Computed values

* niobium monoarsenide (NbAs) (P-6m2, no. 187): DFT (PBE) mean atomic volume 17.8 Å³ per atom [observed: NbAs (I41md): volume 17.39 Å³/atom (diffraction)]
* ZrSi2C3 (P3m1): DFT-LDA heat of formation -0.03 eV per atom
* Pb3Se2Te (C2/m, no. 12), C2/m ordered phase: PET-OMat-S (machine-learned potential) mean atomic volume 31.8 Å³ per atom
* In2SSe (R3m, no. 160): DFT-LDA mean atomic volume 26.1 Å³ per atom